DFT results

Task: estimate the LDA result for Ga4N3Sb (P3m1) (at 1 GPa).
Answer: volume 14.6 Å³/atom

Q: What does PET-MAD-S 1.6 (machine-learned potential) give for MoW2N3 (R3) (-1.6% biaxial strain in the (0001) plane)?
A: The volume is 11.7 Å³/atom.

Q: What does PBE give for In5P2Sb3 (R3m)?
A: The volume is 32.3 Å³/atom.

Task: estimate the PBE result for WGe3O8 (C2).
Answer: volume 17.7 Å³/atom

Task: estimate the PET-OMAD-S (machine-learned potential) result for Hg6S3SeTe2 (P3m1).
Answer: volume 28.9 Å³/atom

Task: estimate the PET-OMat-S (machine-learned potential) result for NiPtTi2Si4 (Pm) (-1% biaxial strain in the (001) plane).
Answer: volume 14.7 Å³/atom

Q: What does PBEsol give for Zn3Cd2S3Se2 (R3m) (+3% uniaxial strain along [0001])?
A: The volume is 22.9 Å³/atom.

Task: estimate the MACE-MPA-0 (machine-learned potential) result for Pb6ZnSe7 (R-3m).
Answer: volume 28.4 Å³/atom

Task: estimate the PET-MAD-S 1.6+D3(BJ) (machine-learned potential) result for Zn2PBr (R3m) (+1% biaxial strain in the (0001) plane).
Answer: volume 23.4 Å³/atom

Task: estimate the SevenNet-l3i5 (machine-learned potential) result for V2InC (P63/mmc).
Answer: volume 13.5 Å³/atom

Q: What does GFN1-xTB (tight binding) give for Ti2GaS4 (Fd-3m) (at 9 GPa)?
A: The volume is 16.1 Å³/atom.

Task: estimate the r2SCAN result for RuGe2 (Cmce).
Answer: volume 16.2 Å³/atom

When InTe (Fm-3m) is measured, the volume is 29.22 Å³/atom (diffraction).
Task: estimate the r2SCAN result for InTe (I4/mcm).
Answer: volume 33.3 Å³/atom

Q: What does PBE give for In4NPAs2 (Cm)?
A: The volume is 24.9 Å³/atom.

Q: What does PBE give for ScInCu2O4 (P-3m1) (+0.75% biaxial strain in the (11-20) plane)?
A: The volume is 13.8 Å³/atom.

Task: estimate the LDA result for TaNb4N5 (R-3m).
Answer: volume 10.4 Å³/atom

Q: What does SevenNet-0 (machine-learned potential) give for ZnCuMn6N2 (P4/mmm)?
A: The volume is 11.1 Å³/atom.

When BiO2 (P21/m) at ambient pressure is measured, the volume is 23.80 Å³/atom (298 K, diffraction).
Q: What does MACE-MPA-0 (machine-learned potential) give for BiO2 (P42/mnm) (at 2 GPa)?
A: The volume is 15.6 Å³/atom.

Task: estimate the MACE-MPA-0 (machine-learned potential) result for ZrHfS4 (P2_1/m).
Answer: volume 20.6 Å³/atom

Task: estimate the PBE result for SnSiGe2 (P3m1) (at 1.5 GPa).
Answer: volume 25.1 Å³/atom

Task: estimate the PBE result for ZnSnTe2 (R-3m).
Answer: volume 28.1 Å³/atom

Experiment gives AgGaTe2 (I-42d) a volume of 29.51 Å³/atom (diffraction).
Task: estimate the PW91 result for silver gallium ditelluride (AgGaTe2) (I-42d).
Answer: volume 31.6 Å³/atom

Q: What does PET-OMat-S (machine-learned potential) give for Zr3AlN (Cmcm)?
A: The volume is 17.5 Å³/atom.

Task: estimate the EAM (force field) result for Fe2Co2PtNi (Amm2) (+2% biaxial strain in the (001) plane).
Answer: volume 11.6 Å³/atom

Q: What does LDA give for AlGaN2 (P3m1)?
A: The volume is 10.7 Å³/atom.

Q: What does PET-MAD-S 1.6 (machine-learned potential) give for Ag2CuAl (P3m1) (-1.6% uniaxial strain along [11-20])?
A: The volume is 15.3 Å³/atom.

Q: What does SevenNet-l3i5 (machine-learned potential) give for GeSiO4 (P321) (at 9 GPa)?
A: The volume is 14.6 Å³/atom.

As measured, unstrained Mo3Ga (Pm-3n) has a volume of 15.05 Å³/atom (35 K, diffraction).
Task: estimate the r2SCAN result for A15 Mo3Ga (Pm-3n) (+1.5% uniaxial strain along [001]).
Answer: volume 15.2 Å³/atom

Q: What does Tersoff (force field) give for Ge5Si9 (R3m)?
A: The volume is 20.9 Å³/atom.

Task: estimate the PBE result for CoCuAl2 (P4/mmm).
Answer: volume 12.5 Å³/atom

Task: estimate the PBE result for ZrAl2BaO6 (R32).
Answer: volume 11.2 Å³/atom

Q: What does PET-OMat-S+D3(BJ) (machine-learned potential) give for Ga2TeSe (R3m)?
A: The volume is 27.1 Å³/atom.